First-principles data

Formula  Symmetry  Case  Method  Remark  Result  measured
cubic Pt2MnAl  Fm-3m  -  r2SCAN, from the Fermi surface  -  mean plasma frequency 5.23 eV  -
Li2PdAs2  I41/amd  -  linear response in r2SCAN  -  electron-phonon coupling λ 0.63  -
tetragonal LiMgPt2Sb2  P-4m2  -  r2SCAN, from the optical spectrum  -  plasma energy of the free electrons 6.46 eV  -
orthorhombic TlCuZrSe3  Cmcm  -  DFT-r2SCAN  -  density 6.84 g/cm³; energy above competing phases -19 meV/atom; cohesive energy 4.24 eV/atom  -
Zr6PdSb  Pm-3  -  the learned potential PET-MAD, at its own relaxed structure and not DFT's  -  volume, as a learned potential alone relaxes it 21.38 Å³ per atom; formation energy, as a learned potential alone relaxes it -0.393 eV per atom; energy above rivals, as a learned potential alone relaxes it 85 meV per atom  -
trigonal ScTiMo2C4  P-3m1  -  DFT-PBEsol  -  theoretical band gap 0.00 eV  -
hexagonal SrGaGe  P-6m2  -  DFT-r2SCAN  -  formation energy -0.63 eV per atom  -
tetragonal NaIOF4  I4  -  DD-r2SCANH with spin-orbit coupling  -  excess of the least direct gap over the band gap by DD-r2SCANH 0.12 eV  -
Cs2PdSe2  Immm  -  r2SCAN+rVV10  with a line 88% as strong at 193 cm⁻¹  frequency of the strongest Raman line 164 cm⁻¹  -
hexagonal CaLaHg4  P6/mmm  -  PBEsol with the coupling to phonons  -  Sommerfeld coefficient γ 12.12 mJ/(mol K²)  -
hexagonal Mg2PtSi  P63/mmc  -  DFT-r2SCAN  -  volume 16.9 Å³ per atom  volume = 16.73 Å³/atom (diffraction)
tetragonal BaPd2P2  I4/mmm  wavelength: 633, thickness: 10  r2SCAN, from the optical spectrum  -  plasma energy of the free electrons 4.73 eV  -